{"formula": "ZrCrCN", "sg": "R3m, rhombohedral", "case": "on the lattice of CrTiCN", "xc": "r²SCAN", "magnetic moment [μB/atom]": 0.6}
{"formula": "Al3Ag2Ni", "sg": "P4/mmm, tetragonal", "case": "-0.75% biaxial strain in the (001) plane", "xc": "revTPSS", "density of states within about 0.2 eV of the Fermi level [states/eV per atom]": 0.298}
{"formula": "cubic cesium tin bromide", "case": "+1.6% biaxial strain in the (001) plane", "xc": "CHGNet 0.3.0 (machine-learned potential)", "volume [Å³/atom]": 42}
{"formula": "Cu2OSe", "sg": "C2", "xc": "GGA-PBE", "remark": "doubtful: it includes the strain energy of another functional's geometry", "formation energy [eV/atom]": -0.2}
{"formula": "ScInAsCl", "sg": "R3m, rhombohedral", "xc": "r²SCAN+rVV10", "remark": "without LO-TO splitting", "highest zone-center phonon [cm-1]": 376}
{"formula": "Mg3SeTe2", "sg": "P-3m1, trigonal", "xc": "PET-OMat-S (machine-learned potential)", "formation energy [eV/atom]": -0.9}
{"formula": "cubic perovskite barium metaplumbate", "xc": "GGA-PBEsol", "remark": "doubtful", "density of states within about 0.2 eV of the Fermi level [states/eV per atom]": 0.131}
{"formula": "SnTiPb2O6", "sg": "R3m, rhombohedral", "xc": "HSE", "calculated smallest direct gap [eV]": 4.057}
{"formula": "VW4N5", "sg": "I4/m, tetragonal", "xc": "DFT-LDA", "density of states within about 0.2 eV of the Fermi level [states/eV per atom]": 0.573, "spin polarisation near the Fermi level [%]": 52.23, "largest spin moment on one atom [μB]": 1.574}
{"formula": "Ag2TaNbO6", "sg": "R3", "xc": "GGA-PBE", "volume [Å³/atom]": 13}
{"formula": "hcp Au", "sg": "P63/mmc", "xc": "GGA-PBEsol", "remark": "without LO-TO splitting", "highest zone-center phonon [cm-1]": 146}
{"formula": "2H-LiNbS2", "sg": "P63/mmc", "case": "-2.4% uniaxial strain along [11-20]", "xc": "HSE", "calculated band gap [eV]": 1.2}
{"formula": "Zn2CdS2Se", "sg": "P3m1, trigonal", "case": "+2.4% biaxial strain in the (0001) plane", "xc": "PBE+D3(BJ)", "hole mass (harmonic mean over directions) [m_e]": 0.335}
{"formula": "CdC6", "sg": "P6/mmm, hexagonal", "case": "at 3 GPa", "xc": "GFN1-xTB (tight binding)", "volume [Å³/atom]": 14}
{"formula": "NbTi3O8", "sg": "C2/m", "xc": "GFN1-xTB (tight binding)", "volume [Å³/atom]": 9}
{"formula": "cubic Laves phase Rh2Sr", "xc": "r²SCAN", "volume [Å³/atom]": 19}
{"formula": "tetragonal BaFe2As2", "sg": "I4/mmm", "case": "-1.5% biaxial strain in the (001) plane, other dimensions held", "xc": "GGA-PBE", "remark": "doubtful", "mean distance to the nearest neighbour [Å]": 2.518, "shortest distance from Fe to its first shell of neighbours [Å]": 2.307, "longest distance from Fe to its first shell of neighbours [Å]": 2.307}
{"formula": "ZrSiO4", "sg": "C2", "xc": "GGA-PBEsol", "hole mass (harmonic mean over directions) [m_e]": 1.514}
{"formula": "AlCoMoTi", "sg": "Pmmm, orthorhombic", "case": "+3% biaxial strain in the (010) plane", "xc": "r²SCAN+rVV10", "density of states within about 0.2 eV of the Fermi level [states/eV per atom]": 1.074, "mean Fermi velocity [10⁵ m/s]": 3.082, "energy relative to the unstrained cell [meV/atom]": 21.79, "mean in-plane stress, positive in tension [GPa]": 8.153}
{"formula": "MgZnSe2", "sg": "R-3m", "xc": "DFT-LDA", "remark": "doubtful: the cell is unstable against strain in DFT", "bulk modulus [GPa]": 77}
{"formula": "Si2As2O", "sg": "Cmc21, orthorhombic", "xc": "SevenNet-l3i5 (machine-learned potential)", "remark": "without LO-TO splitting", "highest zone-center phonon [cm-1]": 787}
{"formula": "ReY3O8", "sg": "Cmcm, orthorhombic", "xc": "MACE-MPA-0 (machine-learned potential)", "volume [Å³/atom]": 13, "experiment": "ReY3O8 (P21/c): volume = 12.09 Å³/atom (diffraction)"}
{"formula": "Mg2PCl", "sg": "R3m, rhombohedral", "xc": "PBE+D3(BJ)", "remark": "doubtful: the gap is so narrow that the bands may be inverted", "electron effective mass [m_e]": 0.19}
{"formula": "tellurium", "sg": "Pm-3m, cubic", "case": "-1.2% biaxial strain in the (001) plane", "xc": "DFT-LDA", "remark": "doubtful: it includes the strain energy of another functional's geometry", "energy relative to the unstrained cell [meV/atom]": -5.676}